Calculated properties

Q: What does DFT (PBEsol) give for N1 Ti6 Y2 (P-3m1) (remark: doubtful: the average over energy may be far from the value at the Fermi level itself, and can even change the other way)?
A: The density of states within about 0.2 eV of the Fermi energy is 1.159 states/eV per atom.

Task: estimate the DFT-LDA result for D019 V3Sn.
Answer: volume 14.7 Å³ per atom
In the lab, V3Sn (P63/mmc) shows a volume of 15.99 Å³/atom (diffraction).

Task: estimate the DFT (r2SCAN) result for K2BaIrO5 (Immm).
Answer: volume 15.9 Å³ per atom

Q: What does PET-MAD-S 1.6 (machine-learned potential) give for Al3 As3 In1 Sb1 (P3m1) (+1% biaxial strain parallel to (0001))?
A: The volume is 26.2 Å³ per atom.

Task: estimate the DFT (r2SCAN) result for Br3 F3 K2 S1 (Fmm2).
Answer: mass density 2.908 g/cm³, average nearest-neighbor distance ⟨dNN⟩ 2.377 Å, lattice constant a 8.928 Å, unit cell dimension b 9.897 Å, lattice constant c 10.52 Å and first-shell ⟨d⟩ at the F site 1.737 Å

Q: What does DFT-LDA give for Pt2 Sc1 Sn1 (Cmcm) (remark: doubtful)?
A: The density of states within about 0.2 eV of the Fermi energy is 0.409 states/eV per atom.

Q: What does DFT (r2SCAN) give for C3 N3 Ta2 W4 (P3m1)?
A: The mass density is 15.38 g/cm³, the average nearest-neighbor distance ⟨dNN⟩ is 2.180 Å, the lattice constant a is 2.923 Å, the lattice constant c is 17.15 Å and the mean distance between the tantalum site and the 6 closest atoms is 2.269 Å.

Task: estimate the DD-r2SCANH result for O4 Sc1 Y1 (Cm) (+1% biaxial strain parallel to (001), zero out-of-plane strain).
Answer: computed VBM–CBM gap 6.14 eV

Task: estimate the hybrid DFT (HSE06) result for Cd3HgS4 (Amm2) (+1.5% biaxial strain in the (010) plane).
Answer: lattice constant a 4.259 Å, unit cell dimension b 9.934 Å, lattice constant c 10.33 Å, mass density 5.063 g/cm³, average nearest-neighbor distance ⟨dNN⟩ 2.535 Å and shortest Hg–neighbor distance in the first coordination shell 2.540 Å

Q: What does DFT (PBEsol) give for ZrPt3 (I4/mmm) (on the lattice of ZrAl3)?
A: The bulk modulus K is 164 GPa.

Q: What does M08-HX give for Sr2TeSe2 (I4/mmm) (at 3 GPa)?
A: The computed VBM–CBM gap is 3.93 eV.

Task: estimate the HSE06@PBE result for K4OBr2 (I4/mmm) (+3% uniaxial strain along [110], other dimensions held).
Answer: computed lowest direct band-gap energy E_dir 2.478 eV